HgO [P3₂21, trigonal] (ε_biax = +3% in the (112̄0) plane) was studied in BLYP+D3(BJ) (remark: without LO-TO splitting), where its highest optical phonon frequency at Γ equals 562 cm-1. Within PBEsol, B₂NP [I4̄2d, tetragonal] is found to have an isotropic aggregate VS of 8.311 km s⁻¹ and a Debye characteristic temperature from elastic data of 1331 K. YPtP [P6̄m2, hexagonal] was studied in r2SCAN (remark: without LO-TO splitting), where its highest optical phonon frequency at Γ equals 317 cm-1. Within r2SCAN, Cu2SnS3 [Cc] (-0.5% uniaxial strain along [001]) is found to have an energy difference ΔE with respect to the unstrained lattice of 0.128 meV per atom and an axial stress under uniaxial loading (tensile positive) of -0.406 GPa. Within MACE-MPA-0 (machine-learned potential), Zr₃Cu₂AuGa₃Sn₃ [P1̄, triclinic] is found to have an atomic volume of 18.6 Å3/atom. Within PBEsol, Mg2CdZnO4 [P-4m2] (at 2 GPa) is found to have a wavenumber of the lowest-lying optical phonon at the Brillouin zone centre (negative if imaginary) of 74.70 cm-1, an average lattice thermal conductivity at room temperature of 20.14 W/m·K, a κph(300 K) perpendicular to the c axis of 25.45 W/m·K, a lattice thermal conductivity κL along c at room temperature of 9.533 W/m·K and a κl,avg (300 K, no isotope scattering) of 21.35 W/m·K. ScPtRh2 [P4/mmm] (at 10 GPa) was studied in r2SCAN, where its wavenumber of the lowest-lying optical phonon at the Brillouin zone centre (negative if imaginary) equals 160.9 cm-1. Within r2SCAN, Ga₂In₂N₃As [Cm, monoclinic] (remark: without LO-TO splitting) is found to have a highest optical phonon frequency at Γ of 524 cm-1. NbZr₂TiN₂ [Amm2, orthorhombic] was studied in MS0 (remark: doubtful: it includes the strain energy of another functional's geometry), where its formation energy per atom equals -1.21 eV/atom. Ag₄CuGaAs [P4/mmm, tetragonal] was studied in r2SCAN (remark: doubtful: the k-mesh, or the interpolation on it, may be too coarse), where its lattice parameter along the a axis equals 4.239 Å and its unit-cell edge length c equals 6.800 Å. Within HSE06, TeO2 [Fdd2] (at 15 GPa) is found to have an atomic volume of 12.7 Å3/atom. As measured, TeO2 (P41212) at ambient pressure has a volume of 14.66 Å³/atom (diffraction). Within PET-OMat-S (machine-learned potential), Ag2HfAs2 [P-3m1] is found to have an atomic volume of 20.3 Å3/atom.